Computed values

Task: estimate the DFT-r2SCAN result for an AgBiF4(100) slab (space group P4/mmm, no. 123) (outermost layer a half layer of AgF2, subsurface BiF2, from the bulk band edges).
Answer: VBM depth below vacuum 6.51 eV

Q: What does DFT-r2SCAN give for the (001) surface of Ba2Cu2CoO2S2 (space group I4/mmm) (ending in half a plane of Cu over S, from the bulk band edges)?
A: The VBM depth below vacuum is 5.04 eV.

Q: What does DFT-HSE06 give for the (111) surface of ceria (CeO2) (space group Fm-3m) (ending in O over Ce, from the bulk band edges)?
A: The VBM depth below vacuum is 7.34 eV.
Experiment gives CeO2 (Fm-3m) an ionisation energy of 7.7 eV (film, (111) face, photoelectron spectroscopy).

Task: estimate the DFT-HSE06 result for a CsOH·3H2O(100) slab (space group P2_1/c, no. 14) (outermost layer 2 H, subsurface 2 O, from the bulk band edges).
Answer: VBM depth below vacuum 7.04 eV

Q: What does DFT-HSE06 give for a chalcopyrite ZnSiAs2(101) slab (outermost layer a half layer of As, subsurface Zn, from the bulk band edges)?
A: The VBM depth below vacuum is 5.01 eV.

Task: estimate the DFT-r2SCAN result for a Ruddlesden-Popper SrLa2Al2O7(001) slab (outermost layer O, subsurface La, from the bulk band edges).
Answer: VBM depth below vacuum 4.25 eV

Task: estimate the DFT-HSE06 result for a hexagonal delafossite AgFeO2(10-10) slab (outermost layer AgO2, subsurface 2 Fe, from the bulk band edges).
Answer: VBM depth below vacuum 6.38 eV

Q: What does r2SCAN+U give for the (10-1) surface of Cs2CrH4F10 (space group P21/c) (ending in F over F and H, from the bulk band edges)?
A: The VBM depth below vacuum is 8.14 eV.

Q: What does r2SCAN+rVV10 give for the (20-1) surface of Y2BiGaS6 (space group P21/m) (ending in S over Bi, from the bulk band edges)?
A: The VBM depth below vacuum is 6.60 eV.

Q: What does DFT-HSE06 give for the (100) surface of Ag2HgGeTe2Se2 (space group C2) (ending in Ag over Te, from the bulk band edges)?
A: The VBM depth below vacuum is 5.13 eV.

Task: estimate the DFT-HSE06 result for an alpha-CoC2O4·2H2O(20-1) slab (outermost layer CoC2O4, subsurface 2 H, from the bulk band edges).
Answer: VBM depth below vacuum 6.48 eV

Q: What does DFT-HSE06 give for an AgZnPO4(10-2) slab (space group P2_1/c, no. 14) (outermost layer O, subsurface ZnO, from the bulk band edges)?
A: The VBM depth below vacuum is 7.55 eV.

Q: What does r2SCAN+U give for a RbW3Cl9(0001) slab (space group P-3, no. 147) (outermost layer Rb, subsurface 6 Cl, from the bulk band edges)?
A: The VBM depth below vacuum is 6.41 eV.

Q: What does DFT-r2SCAN give for a Ca4O(PO4)2(100) slab (space group P2_1, no. 4) (outermost layer Ca (out of CaO), subsurface Ca, O (out of CaO), 2 O and O, from the bulk band edges)?
A: The VBM depth below vacuum is 4.93 eV.

Q: What does DFT-HSE06 give for a Cu2ZnO4(311) slab (space group Fd-3m, no. 227) (outermost layer O (out of 3 O), subsurface Cu, from the bulk band edges)?
A: The VBM depth below vacuum is 8.08 eV.

Q: What does DFT-r2SCAN give for the (102) surface of LiCaGaN2 (space group P21/c) (ending in LiGa over N, from the bulk band edges)?
A: The VBM depth below vacuum is 3.42 eV.

Task: estimate the DFT-r2SCAN result for a Sr2CaWO6(10-1) slab (space group P2_1/c, no. 14) (outermost layer O, subsurface O and O, from the bulk band edges).
Answer: VBM depth below vacuum 6.38 eV

Q: What does DFT-HSE06 give for a Ba2MnS3(100) slab (space group Pnma, no. 62) (outermost layer Ba, subsurface S (out of MnS), Ba, S, Mn (out of MnS) and S, from the bulk band edges)?
A: The VBM depth below vacuum is 3.04 eV.

Q: What does DFT-r2SCAN give for a half-Heusler ScNiBi(111) slab (outermost layer Sc, subsurface Ni, from the bulk band edges)?
A: The VBM depth below vacuum is 3.31 eV.

Q: What does r2SCAN+rVV10 give for a MgZnTeSe(11-20) slab (space group R3m, no. 160) (outermost layer MgZnTeSe, subsurface MgZnTeSe, from the bulk band edges)?
A: The VBM depth below vacuum is 5.58 eV.

Task: estimate the DFT-HSE06 result for an AgPtGaO4(001) slab (space group Imma, no. 74) (outermost layer a half layer of Ga, subsurface 2 O, from the bulk band edges).
Answer: VBM depth below vacuum 5.35 eV

Q: What does DFT-HSE06 give for the (100) surface of La3SbO3 (space group C2/m) (ending in O over La2Sb, from the bulk band edges)?
A: The VBM depth below vacuum is 2.75 eV.

Q: What does DFT-HSE06 give for a ZnBe3O4(103) slab (space group I-42m, no. 121) (outermost layer a half layer of O, subsurface Zn, from the bulk band edges)?
A: The VBM depth below vacuum is 7.57 eV.

Task: estimate the DFT-HSE06 result for the (001) surface of V2O5 (space group C2/m) (ending in O over V, from the bulk band edges).
Answer: VBM depth below vacuum 9.49 eV

Q: What does DFT-r2SCAN give for the (001) surface of TeO2 (space group C2) (ending in half a plane of O over O and Te, from the bulk band edges)?
A: The VBM depth below vacuum is 5.82 eV.

Task: estimate the DFT-HSE06 result for a VO(010) slab (space group Pmmn, no. 59) (outermost layer VO, subsurface VO, from the bulk band edges).
Answer: VBM depth below vacuum 2.55 eV

Q: What does DFT-r2SCAN give for the (10-12) surface of SrMg5P4 (space group P-3m1) (ending in Mg over Mg and P, from the bulk band edges)?
A: The VBM depth below vacuum is 3.80 eV.

Task: estimate the DFT-r2SCAN result for the (001) surface of CrThS3 (space group Pnma) (ending in Th over 2 S, from the bulk band edges).
Answer: VBM depth below vacuum 3.79 eV

Q: What does DFT-r2SCAN give for a SrBON(10-2) slab (space group P2_1/c, no. 14) (outermost layer O, subsurface B, from the bulk band edges)?
A: The VBM depth below vacuum is 4.79 eV.

Task: estimate the r2SCAN+rVV10 result for a K2PdP2(110) slab (space group Cmcm, no. 63) (outermost layer K, subsurface P, from the bulk band edges).
Answer: VBM depth below vacuum 1.82 eV

Q: What does DFT-HSE06 give for a Ca3In2P4(100) slab (space group Pnnm, no. 58) (outermost layer a half layer of Ca, subsurface In, from the bulk band edges)?
A: The VBM depth below vacuum is 3.76 eV.

Q: What does r2SCAN+rVV10 give for an alpha-GeTe(11-20) slab (outermost layer GeTe, subsurface GeTe, from the bulk band edges)?
A: The VBM depth below vacuum is 4.59 eV.